Within r2SCAN meta-GGA, Ge₄Ta₂TiZr₃ [Amm2] is found to have an average volume per atom of 17.8 A^3/atom.

YAl [Cmcm] was studied in MACE-MPA-0 (machine-learned potential), where its average volume per atom equals 24.4 A^3/atom.

Au₄Cu₅Ni [P4/mmm] was studied in PET-OMat-S (machine-learned potential), where its average volume per atom equals 14.1 A^3/atom.

CoFeHfSi₂ [I4̄m2] was studied in PET-OMat-S (machine-learned potential), where its average volume per atom equals 13.5 A^3/atom.

Within r2SCAN meta-GGA, Rh₃W₂Zn [P4/mmm] is found to have an average volume per atom of 14.2 A^3/atom.

Fe₃In₄ [C2/m] was studied in PET-OMat-S (machine-learned potential), where its average volume per atom equals 18.1 A^3/atom.

Within r2SCAN meta-GGA, In3Se3S [R-3m] is found to have an average volume per atom of 26.8 A^3/atom.

Within HSE06 hybrid DFT, BaZrSn2O7 [C2] is found to have an average volume per atom of 16.4 A^3/atom.

BInNiRh₂ [P4/mmm] was studied in DFT (PBEsol), where its average volume per atom equals 13.0 A^3/atom.

AuNi₄Sn [C2/m] was studied in DFT (PBEsol), where its average volume per atom equals 12.9 A^3/atom.

O₆SnSr₂Ti [Fm3̄m] was studied in rigid-ion Morse (force field), where its average volume per atom equals 12.7 A^3/atom.

Within MEAM (force field), Co₂Fe₂Ni [I4mm] (remark: doubtful: the cell isn't fully relaxed) is found to have an average volume per atom of 11.4 A^3/atom.

In₂MgSn₂Zn [Ibam] was studied in DFT (PBEsol), where its average volume per atom equals 24.1 A^3/atom.

Within r2SCAN meta-GGA, Al₄Ca [I4/mmm] is found to have an average volume per atom of 21.0 A^3/atom.

Within r²SCAN+SOC, Nb2Ti3C5 [C2/m] is found to have an average volume per atom of 10.6 A^3/atom.

Within MACE-MPA-0 (machine-learned potential), Mg₄S₄SeZn [Cm] is found to have an average volume per atom of 23.4 A^3/atom.

Within r2SCAN meta-GGA, SeTeTlY [P6̄m2] is found to have an average volume per atom of 31.9 A^3/atom.

Within PET-MAD-S 1.6 (machine-learned potential), AgCa₂InSe₄ [I4̄2m] is found to have an average volume per atom of 31.6 A^3/atom.

Within DFT (PBEsol), MgHg4Se4Te [I-4m2] is found to have an average volume per atom of 29.5 A^3/atom.

NbRuV₄ [Amm2] was studied in PET-OMAD-S (machine-learned potential), where its average volume per atom equals 13.7 A^3/atom.

In experiments on LiO6Si2V (C2/c), the volume is 10.33 Å³/atom (diffraction). Within r2SCAN meta-GGA, LiO₆Si₂V pyroxene is found to have an average volume per atom of 10.5 A^3/atom.

Within PET-OMat-S (machine-learned potential), Co₈Ir₄NiPt [C2] is found to have an average volume per atom of 12.3 A^3/atom.

FeNi₂ [Cmcm] was studied in MACE-MPA-0 (machine-learned potential), where its average volume per atom equals 11.3 A^3/atom.

NiPd₅ [R32] was studied in MEAM (force field), where its average volume per atom equals 14.3 A^3/atom.

Within r2SCAN meta-GGA, ordered Ca₄Mg₀.₅Zn₂.₅ [Amm2] is found to have an average volume per atom of 28.5 A^3/atom.

Within r²SCAN+SOC, HfRuSi [Pnma] is found to have an average volume per atom of 15.7 A^3/atom.

Within PET-OMat-S (machine-learned potential), L12 Al₃Tm is found to have an average volume per atom of 18.9 A^3/atom.

Within SG4, Sn3GeTe4 [P4/mmm] is found to have an average volume per atom of 29.3 A^3/atom.

Within SevenNet-0 (machine-learned potential), Cu₂HfS₂Se [C2/m] is found to have an average volume per atom of 20.4 A^3/atom.

CdAt2 [P-3m1] was studied in HSE06+D3, where its average volume per atom equals 39.5 A^3/atom.

Within DFT (PBEsol), AgMoO₆Sr₂ [C2/m] is found to have an average volume per atom of 13.5 A^3/atom.

Within DFT (PBEsol), Mo₄Nb₅ [P3̄m1] is found to have an average volume per atom of 16.4 A^3/atom.